Formula  Space group  Functional  Result  experimental value
CsSr(N<sub>3</sub>)Cl<sub>2</sub>  #6  r²SCAN+rVV10  highest vibration at Γ, without the longitudinal shift 2133 cm⁻¹; strongest Raman line between 120 and 400 cm⁻¹ 223 cm⁻¹; scattering efficiency of the strongest Raman line between 120 and 400 cm⁻¹ 45.1 10⁻⁹ per cm and steradian; scattering efficiency of all the Raman lines between 120 and 400 cm⁻¹, longitudinal ones aside 90.9 10⁻⁹ per cm and steradian; share of the strongest Raman line between 120 and 400 cm⁻¹ in the spectrum's area 11 %  -
SiCH2Br2  Cc  r²SCAN+rVV10  highest vibration at Γ, without the longitudinal shift 3041 cm⁻¹; strongest Raman line between 120 and 400 cm⁻¹ 366 cm⁻¹; scattering efficiency of the strongest Raman line between 120 and 400 cm⁻¹ 144.6 10⁻⁹ per cm and steradian; scattering efficiency of all the Raman lines between 120 and 400 cm⁻¹, longitudinal ones aside 321.1 10⁻⁹ per cm and steradian; share of the strongest Raman line between 120 and 400 cm⁻¹ in the spectrum's area 19 %  -
Cs2HfF6  Fm-3m  DFT (r2SCAN)  highest vibration at Γ, without the longitudinal shift 586 cm⁻¹; frequency of the strongest infrared line 487 cm⁻¹; share of the strongest infrared line in the strength of all 60 %; strength of the strongest infrared line 936 km/mol per formula unit; strength per volume of all the infrared lines 7.99 km/mol per Å³  -
Hg2SO4  P2/c  DFT (r2SCAN)  highest vibration at Γ, without the longitudinal shift 1193 cm⁻¹; scattering efficiency of the strongest Raman line between 120 and 400 cm⁻¹ 349.5 10⁻⁹ per cm and steradian; scattering efficiency of all the Raman lines between 120 and 400 cm⁻¹, longitudinal ones aside 787.6 10⁻⁹ per cm and steradian; share of the strongest Raman line between 120 and 400 cm⁻¹ in the spectrum's area 26 %  -
gamma-tellurium dioxide  -  DFT (r2SCAN)  highest vibration at Γ, without the longitudinal shift 812 cm⁻¹; strongest Raman line between 120 and 400 cm⁻¹ 183 cm⁻¹; scattering efficiency of the strongest Raman line between 120 and 400 cm⁻¹ 324.3 10⁻⁹ per cm and steradian; scattering efficiency of all the Raman lines between 120 and 400 cm⁻¹, longitudinal ones aside 702.4 10⁻⁹ per cm and steradian; share of the strongest Raman line between 120 and 400 cm⁻¹ in the spectrum's area 12 %  TeO2 (alpha-TeO2 tetragonal, P41212): highest zone-centre phonon 784 cm⁻¹ (single crystal, polarized Raman)
lead zinc tungstate  #146  DFT (r2SCAN)  highest vibration at Γ, without the longitudinal shift 815 cm⁻¹; strongest Raman line between 120 and 400 cm⁻¹ 383 cm⁻¹; scattering efficiency of the strongest Raman line between 120 and 400 cm⁻¹ 421.5 10⁻⁹ per cm and steradian; scattering efficiency of all the Raman lines between 120 and 400 cm⁻¹, longitudinal ones aside 1337.3 10⁻⁹ per cm and steradian; share of the strongest Raman line between 120 and 400 cm⁻¹ in the spectrum's area 10 %  -
lithium aluminide  #221  DFT (r2SCAN)  highest vibration at Γ, without the longitudinal shift 419 cm⁻¹; lowest optical vibration 419 cm⁻¹; root-mean-square frequency of the vibrations 296 cm⁻¹  -
CsGeF3  R3m  r²SCAN+rVV10  highest vibration at Γ, without the longitudinal shift 477 cm⁻¹; strongest Raman line between 120 and 400 cm⁻¹ 279 cm⁻¹; scattering efficiency of the strongest Raman line between 120 and 400 cm⁻¹ 14.7 10⁻⁹ per cm and steradian; scattering efficiency of all the Raman lines between 120 and 400 cm⁻¹, longitudinal ones aside 20.3 10⁻⁹ per cm and steradian; share of the strongest Raman line between 120 and 400 cm⁻¹ in the spectrum's area 10 %  -
Cs<sub>2</sub>GeBr<sub>2</sub>F<sub>4</sub>  #139  r²SCAN+rVV10  highest vibration at Γ, without the longitudinal shift 576 cm⁻¹; strongest Raman line between 120 and 400 cm⁻¹ 172 cm⁻¹; scattering efficiency of the strongest Raman line between 120 and 400 cm⁻¹ 215.6 10⁻⁹ per cm and steradian; scattering efficiency of all the Raman lines between 120 and 400 cm⁻¹, longitudinal ones aside 229.8 10⁻⁹ per cm and steradian; share of the strongest Raman line between 120 and 400 cm⁻¹ in the spectrum's area 62 %  -
ZrV<sub>2</sub>H<sub>3</sub>  #129  DFT (r2SCAN)  highest vibration at Γ, without the longitudinal shift 1345 cm⁻¹; lowest optical vibration 88 cm⁻¹; frequency of H in step with its own copies 1207 cm⁻¹  -
CsIn<sub>4</sub>SbAs  #119  DFT (r2SCAN)  highest vibration at Γ, without the longitudinal shift 193 cm⁻¹; lowest optical vibration 17 cm⁻¹; frequency of Cs in step with its own copies 30 cm⁻¹  -
Li<sub>2</sub>MgGeS<sub>4</sub>  #82  DFT (r2SCAN)  highest vibration at Γ, without the longitudinal shift 385 cm⁻¹; strongest Raman line between 120 and 400 cm⁻¹ 364 cm⁻¹; scattering efficiency of the strongest Raman line between 120 and 400 cm⁻¹ 489.7 10⁻⁹ per cm and steradian; scattering efficiency of all the Raman lines between 120 and 400 cm⁻¹, longitudinal ones aside 1039.9 10⁻⁹ per cm and steradian; share of the strongest Raman line between 120 and 400 cm⁻¹ in the spectrum's area 46 %  -